DFT results

Within r²SCAN+U, Sr2Ni3O6 [No. 167] is found to have a mass per unit volume of 5.50 g/cm^3 and an E_hull (compound itself excluded from the hull) of 206 meV per atom.

Within DFT (PBE), sodium carbodiimide (Na2CN2) [No. 12] is found to have an incompressibility of 40 GPa.

Ag2BaMnV2O8 [P-3] was studied in r²SCAN+U (remark: the magnetic order is undecided), where its largest atomic magnetic moment equals 4.18 μ_B, its magnetization equals 0.30 T and its lowest energy among non-FM spin configurations, referenced to FM equals 0.0 meV per magnetic atom.

Rb3AlO3 [No. 12] was studied in DD-r²SCANH with spin-orbit coupling, where its computed bandgap energy equals 6.23 eV.

TlCu3S2 [C2/m] was studied in DFT (r2SCAN), where its mean atomic volume equals 18.0 Å³ per atom.

ordered Zr1.5Ti0.5Cu [No. 99] was studied in DFT (r2SCAN), where its enthalpy of formation equals -0.11 eV atom⁻¹.

Within DFT (r2SCAN), quaternary Heusler TaFeCoAl is found to have a largest atomic magnetic moment of 1.37 μ_B, a magnetization of 0.00 T, a magnitude of the spin polarisation P at the Fermi energy of 0.0 % and a lowest energy among non-FM spin configurations, referenced to FM of -72 meV per magnetic atom.

Experimentally, InSb (F-43m) has a density of 5.76 g/cm³ (single crystal) and a cohesive energy of 128.5 kcal/mol. Within r²SCAN+rVV10, indium monoantimonide (InSb) [No. 164] is found to have a mass per unit volume of 5.61 g/cm^3, an E_hull (compound itself excluded from the hull) of 54 meV per atom, an E_coh of 2.87 eV atom⁻¹ and a D(EF) of 0.03 per eV per atom.

CdI2-type cobalt(IV) oxide (double counting: following, kelvin: 600) was studied in PBEsol+DMFT at 600 K, paramagnetic, where its paramagnetic DMFT band gap equals 0.0 eV, its effective mass enhancement from dynamical mean-field theory equals 1.9, its DMFT Sommerfeld coefficient per mole of formula units equals 19.0 mJ/(mol K²), its largest screened local moment along one axis from paramagnetic DMFT equals 0.6 μ_B and its largest single-axis instantaneous local moment from dynamical mean-field theory equals 1.56 μ_B.

ordered ZrBr1.5Cl0.5 [No. 6] was studied in hybrid DFT (HSE06), where its computed smallest direct band-gap energy Eg,dir equals 0.91 eV.

AgCo3CrS5 [No. 160] was studied in DFT (r2SCAN), where its mass per unit volume equals 4.55 g/cm^3, its E_hull (compound itself excluded from the hull) equals 50 meV per atom and its E_coh equals 4.10 eV atom⁻¹.

Within a learned potential, which relaxed it where DFT didn't, Li2SiS3 [Cmmm] is found to have a MLIP-optimized volume of 21.34 Å³ per atom, a ΔEf (MLIP-only relaxation) of -1.135 eV atom⁻¹ and a ML-predicted energy above hull at the ML-relaxed geometry of 114 meV per atom.

LiYTl [No. 189] was studied in DFT (r2SCAN), where its mass per unit volume equals 6.92 g/cm^3, its E_hull (compound itself excluded from the hull) equals -8 meV per atom, its E_coh equals 3.00 eV atom⁻¹ and its D(EF) equals 0.83 per eV per atom.

Within DFT (r2SCAN), ZrCoInGa4 [No. 123] is found to have an incompressibility of 112 GPa.

ordered Hf0.5Zr0.5O2 [No. 4] was studied in DFT (r2SCAN), where its r2SCAN high-frequency relative permittivity equals 4.86.

NaCoGeO4 [No. 74] was studied in DFT (r2SCAN), where its computed bandgap energy equals 1.85 eV.

beta-calcium tetrahydroborate [No. 84] was studied in r²SCAN+rVV10, where its magnetic moment equals 0.00 μB/atom.

Within hybrid DFT (HSE06), LiCoSe2 [No. 164] is found to have a computed bandgap energy of 1.06 eV.

Within DFT (PBE), α-gadolinium metaborate is found to have a magnetic moment of 0.00 μB/atom.

Within DFT (r2SCAN), Mn4Pt [No. 12] is found to have a computed bandgap energy of 0.00 eV.

Mn3FeN [No. 123] was studied in DFT (r2SCAN), where its enthalpy of formation equals -0.24 eV atom⁻¹.

Within DFT (r2SCAN), La3Co2Os6B6 [No. 69] is found to have a magnetic moment of 0.00 μB/atom.

In experiments on K2ZnTe2 (Ibam), the band gap is 3.0 eV (powder, optical). Within GW (G0W0@HSE06), K2ZnTe2 [No. 139] (start: HSE06) is found to have a computed bandgap energy of 4.45 eV.

ordered K0.8Na0.2AlTe2 [No. 82] was studied in HSEsol, where its computed fundamental gap including spin–orbit effects equals 2.77 eV, its mass per unit volume equals 3.81 g/cm^3 and its E_hull (compound itself excluded from the hull) equals 37 meV per atom.

Tl3Ti3I14 [P-1] was studied in r²SCAN+rVV10, where its computed smallest direct band-gap energy Eg,dir equals 0.53 eV.

ThNTe [No. 139] was studied in r²SCAN+rVV10, where its mean atomic volume equals 24.8 Å³ per atom.

In experiments on MnCoSi (Pnma), the ordered moment is 3 μB (TiNiSi type, for Mn, approximate). Within r²SCAN+rVV10, orthorhombic MnCoSi is found to have a largest atomic magnetic moment of 3.33 μ_B, a magnetization of 1.29 T, a magnitude of the spin polarisation P at the Fermi energy of 9 % and a lowest energy among non-FM spin configurations, referenced to FM of 78 meV per magnetic atom.

When YN (Fm-3m) is measured, the density is 5.9 g/cm³ and the cohesive energy is 1197 kJ/mol, or 6.203 eV per atom (heats of formation). Within DFT (PBE), YN [Cmcm] is found to have a mass per unit volume of 5.12 g/cm^3, an E_hull (compound itself excluded from the hull) of 308 meV per atom and an E_coh of 6.13 eV atom⁻¹.

Cs2AgTaSe4 [No. 44] was studied in PET-MAD, harmonic, on a structure that the potential relaxed and DFT didn't, where its lowest zone-center optical phonon frequency (MLIP, imaginary shown as negative) equals 20 1/cm, its ML-potential frequency of the top Gamma-point phonon excluding the LO shift equals 277 1/cm, its lowest vibrational wavenumber among modes that double the unit cell (machine-learned force field, negative when imaginary) equals 14 1/cm, its imaginary soft-mode frequency from an ML potential (most negative value, 0 if none) equals 0 1/cm, its maximum phonon frequency (machine-learning potential) equals 286 1/cm and its average vibrational frequency calculated with a machine-learned force field equals 109 1/cm.

Within r²SCAN+rVV10, Ba3SnN [No. 194] is found to have an enthalpy of formation of -0.78 eV atom⁻¹.

Within DFT (r2SCAN), YIr2In [No. 225] is found to have an enthalpy of formation of -0.56 eV atom⁻¹.

MoRuB4 [No. 59] was studied in DFT (r2SCAN), where its mass per unit volume equals 7.28 g/cm^3, its E_hull (compound itself excluded from the hull) equals 18 meV per atom, its E_coh equals 6.48 eV atom⁻¹ and its D(EF) equals 0.19 per eV per atom.